Calculated properties

Within DFT-PBE, NiAu2O4 [I41/a] (+0.5% biaxial strain in the (001) plane) is found to have a lattice constant a of 5.578 Å, a lattice constant c of 11.08 Å, a density of 9.949 g/cm³, a mean distance to the nearest neighbour of 1.937 Å, a shortest distance from O to its first shell of neighbours of 1.885 Å and a longest distance from O to its first shell of neighbours of 2.079 Å.

BaAg2SnS4 [I222] (+1% biaxial strain in the (001) plane) was studied in SevenNet-l3i5 (machine-learned potential), where its volume equals 26 Å³ per atom. In the lab, unstrained BaAg2SnS4 (I222) shows a volume of 24.78 Å³/atom (diffraction).